Simulation summary

Q: What does optB88-vdW give for galena (PbS)?
A: The volume is 28 Å³/atom.
Experimentally, PbS (Fm-3m) has a volume of 25.98 Å³/atom (200 K, diffraction).

Q: What does MACE-MPA-0 (machine-learned potential) give for In₂GaAlO₄ in P-3m1?
A: The volume is 13 Å³/atom.

Task: estimate the DFT (r2SCAN) result for α-CsSb in P212121.
Answer: volume 48 Å³/atom
Experiment gives it a volume of 46.16 Å³/atom (diffraction).

Task: estimate the PBE+D3(BJ) result for Ti₂SiTe₆ in C2/m ((001) biaxial strain, ε = -2%).
Answer: volume 25 Å³/atom

Q: What does DFT (r2SCAN) give for SnC₃O₈ in C2?
A: The volume is 9 Å³/atom.

Q: What does DFT (PBE) give for In₂Al₂GaAs₅ in C2?
A: The volume is 26 Å³/atom.

Task: estimate the GFN1-xTB (tight binding) result for Sn₅Ge in Cm.
Answer: volume 32 Å³/atom

Q: What does DFT (PBE) give for BaSrTi2O6 in Fm-3m?
A: The volume is 13 Å³/atom.